{"compound": "tetragonal indium(II) telluride", "space_group": "I4/mcm", "system": "-1.6% biaxial strain in the (100) plane", "method": "r2SCAN+SOC", "volume [Å³ per atom]": 32.7, "measured": "unstrained InTe (Fm-3m): volume = 29.22 Å³/atom (diffraction)"}
{"compound": "Ba5Sr3Ca2Zn2", "space_group": "I4mm", "system": "I4mm order with 29% unlike pairs", "method": "HSE12s+SOC", "remark": "doubtful: it includes the strain energy of another functional's geometry", "energy difference ΔE with respect to the Imm2 ordered configuration [meV/atom]": 11.39}